First-principles data

- neodymium iron nickel oxide (Nd₂FeNiO₆) (space group No. 123): DFT-PBEsol V/N 10.6 Å³ per atom
- intermetallic Fe₃Co₆Ni₂Pd₄ (space group No. 8), ordered Cm structure with 33% unlike-atom pairs: DFT-PBEsol V/N 11.9 Å³ per atom
- C4H8I4Sn (space group P-421c), at 3 GPa: DFT (LDA) V/N 14.9 Å³ per atom [experiment: C4H8I4Sn (P-421c) at ambient pressure: volume 19.25 Å³/atom (298 K, diffraction)]
- hafnium chromium nitride (Hf₅Cr₂N₃) (space group No. 166): PET-OMat-S (machine-learned potential) V/N 14.7 Å³ per atom
- intermetallic Ni₂Cu₃ (space group No. 71), biaxial ε∥ = -1%, (100) plane: DFT-PBEsol V/N 10.7 Å³ per atom
- intermetallic CoRhAl (space group No. 216): DFT-PBEsol V/N 15.1 Å³ per atom
- Al₂PtRu₂IrMn₂ (space group No. 115): DFT-PBEsol V/N 13.3 Å³ per atom
- HgS (mercuric sulfide) (space group No. 160): DFT-HSE06 V/N 26.1 Å³ per atom [experiment: HgS (F-43m): volume 25.05 Å³/atom (diffraction)]
- Sn₃CGe₂ (space group No. 115), uniaxially strained by -0.75% along [001]: DFT-r2SCAN V/N 24.0 Å³ per atom
- USn (space group R-3m), +0.8% uniaxial strain along [0001]: MACE-MPA-0 (machine-learned potential) V/N 24.0 Å³ per atom
- YLa3O6 (space group R-3): DFT-PBEsol V/N 17.3 Å³ per atom
- scandium indium aluminum nitride (Sc₄InAl₂N₇) (space group No. 166), P = 4.5 GPa: DFT-PBEsol V/N 10.4 Å³ per atom